| formula | symmetry | system | theory | remark | result | observed |
|---|---|---|---|---|---|---|
| monoclinic GeSSe | #10 | freestanding sheet, 1L nanosheet | r2SCAN | doubtful: it includes the strain energy of another functional's geometry | ΔE$_f$ -0.2 eV atom⁻¹ | - |
| orthorhombic Co$_3$MoNi$_3$Ta | #38 | - | PBEsol | - | DOS within ~0.4 eV of E$_F$ 0.791 states/eV per atom | - |
| 15R-SZn | #160 | (11$\bar{2}$0) slab, 3.8-Å-thick slab | PBE | - | average nearest-neighbor distance ⟨d$_{NN}$⟩ 2.264 Å; film thickness t from the outermost nuclear positions 2.235 Å; minimum distance between any two atoms 2.263 Å | - |
| anatase HfO$_2$ | #141 | V$_\text{O}^{0}$ defect, 30-atom supercell, Hf-rich conditions | rSCAN | doubtful: it includes the strain energy of another functional's geometry | ΔE$_f$ 1.3 eV | - |
| tetragonal Au$_2$Mn | #139 | - | LDA | - | DOS within ~0.2 eV of E$_F$ 0.309 states/eV per atom; avg. Fermi velocity v$_F$ 8.049 10⁵ m/s; DOS spin polarization near E$_F$ -2.25 %; highest spin moment of any atom 3.704 Bohr magnetons | ordered moment 3.5 μB (for Mn) |
| AlGaLa | - | slab model of the (100) surface, slab thickness of about 13 Å, indexed in the ordered cell, Al atoms nearest the surface replaced with In | PBE | - | DOS within ~0.2 eV of E$_F$ 0.960 states/eV per atom | - |
| hexagonal AsBe$_2$K$_2$P | #187 | Be$_\text{As}^{0}$ defect, 24 atoms/cell | PBE | doubtful | cell spin magnetic moment 0.913 Bohr magnetons; highest spin moment of any atom 0.090 Bohr magnetons | - |
| monoclinic MgO$_6$Zn$_5$ | #5 | - | PBEsol | - | lowest optical-branch frequency at the BZ center (negative for an imaginary mode) 112.5 1/cm | - |
| daubréelite (Cr$_2$FeS$_4$) | - | V$_\text{Cr}^{0}$ defect, 28-site supercell, all Δμ = 0 relative to the elemental phases | r2SCAN | - | ΔE$_f$ 3.3 eV | - |
| LiCuClBr | P3m1 | (11-20) surface, 3.9 Å film | WC | - | calculated minimum direct energy gap 2.324 eV | - |
| cubic ordered MgTe$_{0.25}$Se$_{0.75}$ | #215 | - | PBE | - | ΔE$_f$ -1.1 eV atom⁻¹ | - |
| Bi3SbSeTe5 | Cm | sheet, 2 layers | r2SCAN+rVV10 | doubtful | ionization potential 5.4 eV | - |
| tetragonal BeO$_4$Te | #82 | V$_\text{Te}^{0}$ defect, 30 atoms/cell | PBEsol+D3(BJ) | - | cell spin magnetic moment 2 Bohr magnetons; highest spin moment of any atom 0.393 Bohr magnetons | - |
| hexagonal MoN$_2$Ti | #187 | (11$\bar{2}$0) slab, 5.2-Å-thick slab | PBEsol | - | surface energy 1.7 J/m^2 | - |
| rhombohedral ordered Ge$_{0.4}$Si$_{0.6}$C | #160 | V$_\text{Si}^{0}$ defect (site 1 of 3), 40-site supercell, all Δμ = 0 relative to the elemental phases | PBEsol | - | ΔE$_f$ 5.9 eV | - |
| monoclinic Al$_2$Ga$_2$InN$_5$ | #8 | V$_\text{N}^{0}$ defect (next to 3 Ga and 1 In), 30-site supercell, all Δμ = 0 relative to the elemental phases | LDA | doubtful: it includes the strain energy of another functional's geometry | ΔE$_f$ 3.7 eV | - |
| monoclinic N$_6$Ti$_5$Zr | #12 | (100) slab, 12.8-Å-thick slab | LDA | doubtful: it includes the strain energy of another functional's geometry | surface energy 2.0 J/m^2 | - |
| monoclinic Al$_4$GeO$_8$ | #12 | - | rigid-ion Morse (force field) | - | average volume per atom 10 Å³ per atom | - |
| rock-salt NaBr | Fm-3m | - | HSE06@PBE | - | calculated width of the largest electronic gap close to E$_F$ 5.351 eV; calculated E$_{LUMO}$ − E$_{HOMO}$ 5.351 eV | band gap 7.5 eV (rock-salt, approximate) |
| orthorhombic CoNiPd$_2$ | #25 | (110) slab, 8.5-Å-thick slab | PBEsol | - | DOS within ~0.2 eV of E$_F$ 1.210 states/eV per atom; DOS spin polarization near E$_F$ -72.52 %; highest spin moment of any atom 1.996 Bohr magnetons | - |
| cubic perovskite Cl$_3$CsSn | - | - | revTPSS | doubtful: it includes the strain energy of another functional's geometry | ΔE$_f$ -1.5 eV atom⁻¹ | - |
| InAlP2 | P-4m2 | (100) surface, 6.0 Å film | PBEsol | - | EA 5.0 eV | - |
| monoclinic Ge$_4$S$_2$SeTe | #6 | - | HSE06@PBE | - | calculated bandgap energy 1.0 eV | - |
| orthorhombic Ag$_3$Sn | #59 | (100) slab, 4.8-Å-thick slab | PBEsol | - | average nearest-neighbor distance ⟨d$_{NN}$⟩ 2.915 Å; film thickness t from the outermost nuclear positions 2.538 Å; minimum distance between any two atoms 2.910 Å | - |
| cubic Li$_3$Pb | #225 | V$_\text{Li}^{0}$ defect (next to 8 Li), 32 atoms/cell | LAK | - | DOS within ~0.4 eV of E$_F$ 0.319 states/eV per atom | - |
| rhombohedral AuPd | #166 | (10$\bar{1}$0) slab, 4.9-Å-thick slab | PBEsol | doubtful | DOS within ~0.2 eV of E$_F$ 1.009 states/eV per atom | - |
| trigonal LiSbTe$_2$ | #164 | (10$\bar{1}$0) slab, 14.8-Å-thick slab | PBEsol | - | average nearest-neighbor distance ⟨d$_{NN}$⟩ 2.889 Å; film thickness t from the outermost nuclear positions 13.41 Å; minimum distance between any two atoms 2.815 Å | - |
| tetragonal GaNPSc | #119 | - | PBE | doubtful: the cell and its end members may not have kept one structure | ΔH$_{mix}$ relative to GaScN$_2$ (P4/mmm) and GaScP$_2$ (P4/mmm) 189.5 meV per atom | - |
| nantokite (ClCu) | - | (110) slab, 5.6-Å-thick slab | PBE | - | EA 3.8 eV | - |
| monoclinic Bi$_3$SbSe$_3$Te$_3$ | #8 | - | PBE+D3 | - | m$_h$* (harmonic average over directions) 0.145 m0 | - |
| Ba3Sr3Pb2O2 | P-4m2 | - | PBE | - | average volume per atom 31 Å³ per atom | - |
| GeSiN2O | P21 | (001) surface, 9.6 Å film | r2SCAN+D3(BJ)-ATM | - | surface energy 1.8 J/m^2 | - |